DFT results

Experiment gives BiTaO4 (P-1) a band gap of 2.77 eV (powder, UV-visible diffuse reflectance). HSE06 predicts that BiTaO4 [Pnna] has a theoretical band gap of 4.5 eV.
phonons at Γ and the response to a field (r2SCAN) gives B1 calcium polonide (temperature: 300, bands: hse06, carriers: holes, doping: 19) a static permittivity, as AMSET was given it of 12.7 and a polar phonon's effective energy of 24 meV.
r2SCAN+rVV10 predicts that tetragonal PdLi2H2 [I4/mmm, no. 139] has a density of 4.21 g/cm³, an energy above competing phases of -20 meV/atom, a cohesive energy of 2.92 eV/atom and a states at Fermi level of 0.07 per eV per atom.
r2SCAN+rVV10 gives the (001) surface of AgCd2InSe4 [I-42m] a surface energy of 0.5 J/m².
r2SCAN+rVV10 predicts that orthorhombic Sc5Si2Te [Cmcm, no. 63] has a density of 4.15 g/cm³, an energy above competing phases of 12 meV/atom, a cohesive energy of 5.04 eV/atom and a states at Fermi level of 0.71 per eV per atom.
r2SCAN+rVV10 gives rhombohedral Sn2CdAs2 [R-3m, no. 166] a theoretical band gap of 0.0 eV.
vdW-DF3-opt2 predicts that TaNb3Te8 [P-3m1] (no spin) has a theoretical band gap of 0.0 eV.
Boltzmann equation in PET-OMat, on a structure that the potential relaxed and DFT didn't gives triclinic Ga4Ni3P6O24 [P-1, no. 2] (temperature: 300, grain: 20) a mean lattice thermal conductivity in grains of 20 nm at 300 K by the Boltzmann equation in a learned potential of 1.35 W/(m K).
r²SCAN predicts that the (110) surface of Li3Mg8Ag [C2/m] has a work function of 3.3 eV.
Boltzmann equation in r2SCAN+rVV10, with Si's mass set to 72.6 gives orthorhombic silicon diarsenide (temperature: 300, mass of: Si, mass: 72.6) a mean lattice thermal conductivity at 300 K by the Boltzmann equation in r2SCAN, with one element's mass changed of 14.70 W/(m K), a lattice thermal conductivity in its best direction at 300 K by the Boltzmann equation in r2SCAN, with one element's mass changed of 37.14 W/(m K), a lattice thermal conductivity in its worst direction at 300 K by the Boltzmann equation in r2SCAN, with one element's mass changed of 1.65 W/(m K), a ratio of the best direction's lattice thermal conductivity to the worst's at 300 K by the Boltzmann equation in r2SCAN, with one element's mass changed of 22.46, a mean lattice thermal conductivity with one isotope of each element at 300 K by the Boltzmann equation in r2SCAN, with one element's mass changed of 14.95 W/(m K) and a mean width of the phonons, as a share of their frequency, at 300 K by the Boltzmann equation in r2SCAN, with one element's mass changed of 0.39 %.
r²SCAN gives orthorhombic Pd3Tm4Ge [Pmm2, no. 25] a density of 10.34 g/cm³, an energy above competing phases of 24 meV/atom and a states at Fermi level of 0.62 per eV per atom.
r2SCAN+rVV10 gives Pb7SeCl12 [R-3] a net moment of 0.0 μB per atom.
r²SCAN gives trigonal ZrFeSbO6 [P312, no. 149] a density of 5.82 g/cm³, an energy above competing phases of 54 meV/atom and a cohesive energy of 5.57 eV/atom.
HSE06 predicts that Al4GeO8 [C2/m] (temperature: 300) has a lattice thermal conductivity along c at 300 K by the Boltzmann equation in HSE06 of 19.75 W/(m K).
r²SCAN gives monoclinic lanthanum orthoantimonate [P21/c, no. 14] a density of 6.52 g/cm³, an energy above competing phases of -43 meV/atom and a cohesive energy of 5.53 eV/atom.
r²SCAN predicts that rhombohedral GaLu3O6 [R-3, no. 148] has a volume of 13 Å³ per atom.